Calculated properties

With HSE, we obtain for HfRuIrSi2 (I-4m2) a theoretical band-gap energy of 0.00 eV.
With GGA-PBEsol, we obtain for ordered PbSe₀.₈Te₀.₂ (C2/m) (under uniaxial strain of +0.75% in the [001] direction) a strain-induced change in total energy of 0.231 meV atom⁻¹ and a tension-positive uniaxial stress of 0.339 GPa.
With PET-OMAD-S (machine-learned potential), we obtain for Lu3TlC (Pm-3m) an incompressibility of 87 GPa.
With TM, we obtain for Al₃GaN₃Sb (P3m1) (remark: doubtful: it includes the strain energy of another functional's geometry) an enthalpy of formation of -0.90 eV atom⁻¹.
With GGA-PBEsol, we obtain for C₃Ge₂Si₅ (I4̄m2) an enthalpy of formation of 0.18 eV atom⁻¹.
Calculations on GaLu₂N₅Y₂ (R3̄m) with r²SCAN yield a lowest ω_opt(Γ) (< 0 if imaginary) of 51.27 1/cm, a ⟨ε_∞⟩ of 9.007 and a polarization-averaged long-wavelength refractive index of 3.001.
With GGA-PBEsol, we obtain for Ge₂HfTaV₂ (P4mm) an electronic DOS in a window of about ±0.2 eV centered on the Fermi energy of 0.405 states/eV per atom, a Voigt–Reuss–Hill shear modulus of 64.02 GPa, a Young's modulus (Voigt–Reuss–Hill average) of 172.4 GPa, a single-crystal elastic constant C11 of 232.4 GPa, a single-crystal elastic constant C12 of 213.3 GPa and a single-crystal elastic constant C13 of 109.4 GPa.
With r²SCAN, we obtain for Zn4SnSSe4 (R3m) (remark: without LO-TO splitting) a highest-frequency Γ mode without LO–TO splitting of 224 1/cm.
With HSE, we obtain for CuPt₄ (I4/m) (+1.6% biaxial (001) strain at constant perpendicular cell length) a theoretical band-gap energy of 0.00 eV.
Calculations on ordered In₀.₂₅Al₀.₇₅P (Amm2) with PBEsol on HSE06 bands + SOC yield a directionally averaged electron mobility at 300 K of 441.3 cm²/Vs and a Tr(μ_h)/3 at T = 300 K of 204.0 cm²/Vs.
Calculations on CaPt3B2 (P6/mmm) with WC yield an electronic DOS in a window of about ±0.2 eV centered on the Fermi energy of 0.292 states/eV per atom.
With LDA, we obtain for AsCoO₄ (C2/m) a volume of 9.8 A^3/atom.
Calculations on Cs₂F₆NaZn (Fm3̄m) (under 4 GPa pressure) with HSEsol yield a theoretical band-gap energy of 0.00 eV.
Calculations on AuKNa₂O₂ (Pnnm) with LDA yield a volume of 16.8 A^3/atom. In experiments on AuKNa2O2 (Pnnm), the volume is 18.71 Å³/atom (diffraction).
With r²SCAN, we obtain for NaH (P63/mmc) a ⟨ε_∞⟩ of 2.885, a polarization-averaged long-wavelength refractive index of 1.698 and a n_e − n_o of -0.020. When NaH (Fm-3m) is measured, the refractive index is 1.47 (at 589 nm, 298 K).
Calculations on NW (P6₃mc) with HSE yield a theoretical band-gap energy of 0.00 eV.